DFT results

Compound  Symmetry  System  measured  Method  Remark  Calculated direct band gap [eV]
GaVC2  R3m  (11-20) facet, 9.9 Å film  -  PBEsol  -  0.719
BiInI2Br4  P1  sheet, 2 layers  -  PBE0@PBE  -  3.818
CdScInO4  R3m  (11-20) surface, 3.5 Å film  -  HSE06+D3(BJ)  -  3.264
InAl2SbAs2  Imm2  -  -  r²SCAN  -  0.888
ordered Hf0.6Zr0.4S2  C2/m  two-dimensional crystal, 1 layer  -  HSE06@PBE  -  2.249
SnSiO4  Cmmm  (010) surface, 9.7 Å film  -  HSE06  -  3.015
magnesium tin nitride  P3m1  (11-20) facet, 3.4 Å film  bulk MgSnN2 (alloy, Fm-3m): band gap 2.3 eV  PBEsol  -  1.364
LuSc2N3  Immm  (010) facet, 9.2 Å film  -  LAK  -  0.644
hexagonal diamond Si  P63/mmc  -  Si (Fd-3m): smallest direct gap 3.5 eV (single crystal, approximate)  WC  -  0.920
Cu2NI  C2  (100) facet, 9.3 Å film  -  RPBE  doubtful: the gap is so narrow that the bands may be crossed or inverted  0.225
ordered In0.5Al0.5P  -  (11-20)-cut slab, about 8 Å thick ({110} on the underlying cubic axes), with N for the outermost P  -  HSE03  -  1.546
wurtzite CdO  P63mc  (11-20) surface, 7.3 Å film  bulk CdO (rocksalt, Fm-3m): smallest direct gap 2.3 eV (optical band gap)  HSE03  -  1.720